wurtzite zinc sulphide, +0.8% uniaxial strain along [0001] by DFT (PBEsol) -> average strain perpendicular to the loading direction -0.196 %
CuRuTi2 (P4mm) by DFT (PBEsol) -> single-crystal elastic constant C13 134.5 GPa, single-crystal elastic constant C33 245.9 GPa, single-crystal elastic constant C44 82.63 GPa, polarization-averaged intraband plasma energy 4.060 eV, intraband plasma energy for polarisation parallel to the basal plane 3.892 eV, Drude ħω_p (c-axis component) 4.376 eV
elemental silver (Ag), at 9 GPa by PET-OMAD-S (machine-learned potential) -> bulk modulus B_0 159 GPa; vs measured: Ag (Fm-3m) at ambient pressure: bulk modulus = 100.7 GPa (300 K)
NaTl-type lithium aluminide, +1% uniaxial strain along [110] by DFT-LDA -> average volume per atom 15.4 Å³ per atom
lead metaantimonate (PbSb2O6) (P-31m), +1% biaxial strain in the (0001) plane by DFT (PBEsol) -> electron band mass 0.41 m0
InB2N2P (P3m1) by DFT (PBE) -> directionally averaged hole effective mass (harmonic mean) 0.293 m0
α-tin, -0.8% biaxial strain in the (110) plane by r2SCAN meta-GGA -> average DOS within approximately ±0.2 eV of the Fermi level 0.029 states/eV per atom, strain energy per atom 1.282 meV per atom, direction-averaged in-plane stress σ_ip (positive for tension) -0.722 GPa
Li2YB2C (I4/mmm) by DFT (PBEsol) -> ρ_0λ along c 33.40 10⁻¹⁶ Ω m²
SnSi3O8 (Immm) by DFT (PBEsol) -> orientationally averaged electronic relative permittivity ε_r,∞ 3.732, polarization-averaged long-wavelength refractive index 1.932
titanium mononitride (TiN), -1% uniaxial strain along [111] by DFT (PBEsol) -> average DOS within approximately ±0.2 eV of the Fermi level 0.402 states/eV per atom, average electron speed at the Fermi level 7.312 10⁵ m/s, polarization-averaged intraband plasma energy 7.966 eV, intraband plasma energy for polarisation parallel to the basal plane 7.934 eV, Drude ħω_p (c-axis component) 8.031 eV, orientation-averaged ρλ product 5.895 10⁻¹⁶ Ω m²; vs measured: unstrained TiN (Fm-3m): plasma energy = 7 eV
B1 calcium selenide by PET-OMAD-S (machine-learned potential) -> G_H 32.33 GPa, modulus of elasticity (Hill average) 79.14 GPa, single-crystal elastic constant C11 111.3 GPa, single-crystal elastic constant C12 16.00 GPa, single-crystal elastic constant C44 24.83 GPa, max. Γ phonon freq. (computed cell) 191.8 cm⁻¹
TaTiB2 (P4/mmm), on the lattice of TiTaC2 by DFT (PBEsol) -> bulk resistivity at room temperature 4.5 micro-ohm cm
MgCaGe2O6 (R-3) by DFT (PBEsol) -> single-crystal elastic constant C33 175.8 GPa, single-crystal elastic constant C44 33.60 GPa, VRH Poisson's ratio 0.264, longitudinal sound velocity v_l (polycrystalline) 6.914 km/s, polycrystalline shear wave velocity 3.914 km/s, Θ_D (elastic) 561.7 K
CsCl-type RuZr by r2SCAN meta-GGA -> average DOS within approximately ±0.2 eV of the Fermi level 0.258 states/eV per atom, average electron speed at the Fermi level 7.451 10⁵ m/s, polarization-averaged intraband plasma energy 4.768 eV, orientation-averaged ρλ product 17.52 10⁻¹⁶ Ω m²
ZrPtGe (F-43m), -1% biaxial strain in the (111) plane by PBE0@PBE -> calculated minimum direct energy gap 3.037 eV
iridium dioxide (IrO2) (P42/mnm), at 1.5 GPa by PBEsol+SOC -> calculated VBM–CBM gap 0.00 eV; vs measured: IrO2 (rutile, P42/mnm) at ambient pressure: band gap = 0 eV (metallic, no gap)
Ge2SiC (P-4m2) by GFN1-xTB (tight binding) -> average DOS within approximately ±0.2 eV of the Fermi level 0.092 states/eV per atom
half-Heusler PdScSb by PET-OMat-S (machine-learned potential) -> mean κ_lat (T = 300 K) 12.12 W/(m·K), average lattice thermal conductivity of the isotopically pure crystal at 300 K 12.45 W/(m·K)
Ru2YSi2 (I4/mmm), on the lattice of LaRu2Si2 by DFT (PBEsol) -> bulk resistivity at room temperature 18.6 micro-ohm cm
TaVCN (P-6m2) by DFT (PBEsol) -> formation enthalpy -0.74 eV atom⁻¹
InAg (P-3m1) by BLYP -> average DOS within approximately ±0.2 eV of the Fermi level 0.345 states/eV per atom, average electron speed at the Fermi level 9.986 10⁵ m/s
rock-salt BaS (Fm-3m), +1.6% biaxial strain in the (001) plane by HSE06 hybrid DFT -> calculated VBM–CBM gap 3.12 eV; vs measured: unstrained BaS (Fm-3m): band gap = 3.78 eV
PdLi (P-6m2) by DFT (PBEsol) (remark: doubtful) -> basal-plane ρ_e-ph at 300 K 2.760 micro-ohm cm, EPC constant λ 0.144
AlCu (Pm-3m) by MS2 -> average DOS within approximately ±0.2 eV of the Fermi level 0.309 states/eV per atom, average electron speed at the Fermi level 8.687 10⁵ m/s
ZnPt (P-6m2), on the lattice of LiPt by r2SCAN meta-GGA (remark: doubtful) -> bulk resistivity at room temperature 5.3 micro-ohm cm
rubidium (Rb) (Im-3m), at 8 GPa by DFT (PBEsol) -> unit-cell parameter a 4.333 Å, D_calc 3.489 g/cc, mean nearest-neighbor separation 3.752 Å, shortest Rb–neighbor distance in the first coordination shell 3.752 Å, maximum distance from Rb to its first-shell neighbors 3.752 Å, change in cell volume -52.92 %; vs measured: Rb (Im-3m) at ambient pressure: a = 5.59 Å (12 K), density = 1.53 g/cm³ (at STP)
GaScN2 (R-3m), on the lattice of GaAlN2 by DFT (PBEsol) -> single-crystal elastic constant C33 676.1 GPa, single-crystal elastic constant C44 209.2 GPa, VRH Poisson's ratio 0.277, longitudinal sound velocity v_l (polycrystalline) 10.13 km/s, polycrystalline shear wave velocity 5.625 km/s, Θ_D (elastic) 901.9 K
tungsten diboride (WB2) (R-3m) by rev-vdW-DF2 -> average DOS within approximately ±0.2 eV of the Fermi level 0.302 states/eV per atom
NiRhAl2 (P4/mmm) by DFT-LDA -> average DOS within approximately ±0.2 eV of the Fermi level 0.397 states/eV per atom, average electron speed at the Fermi level 4.976 10⁵ m/s, G_H 96.02 GPa, modulus of elasticity (Hill average) 249.8 GPa, single-crystal elastic constant C11 297.1 GPa, single-crystal elastic constant C12 157.0 GPa
rock salt zinc(II) oxide by DFT-LDA -> single-crystal elastic constant C44 89.29 GPa, VRH Poisson's ratio 0.338, longitudinal sound velocity v_l (polycrystalline) 6.563 km/s, polycrystalline shear wave velocity 3.249 km/s, Θ_D (elastic) 515.0 K; vs measured: ZnO (P63mc): Poisson's ratio = 0.345 (isotropic average of measured elastic constants), longitudinal speed of sound = 6.4 km/s (300 K), transverse speed of sound = 2945 m/s (single crystal, thickness shear mode), Debye temperature = 414 K (calorimetric, T→0 limit from published cryogenic heat capacities)
hexagonal diamond silicon, +1.5% shear strain between [1-100] and [11-20] by DFT (PBEsol) -> mean nearest-neighbor separation 2.342 Å, shortest Si–neighbor distance in the first coordination shell 2.342 Å, maximum distance from Si to its first-shell neighbors 2.365 Å
SiGe (P-6m2) by DFT (PBE) -> directionally averaged hole effective mass (harmonic mean) 0.152 m0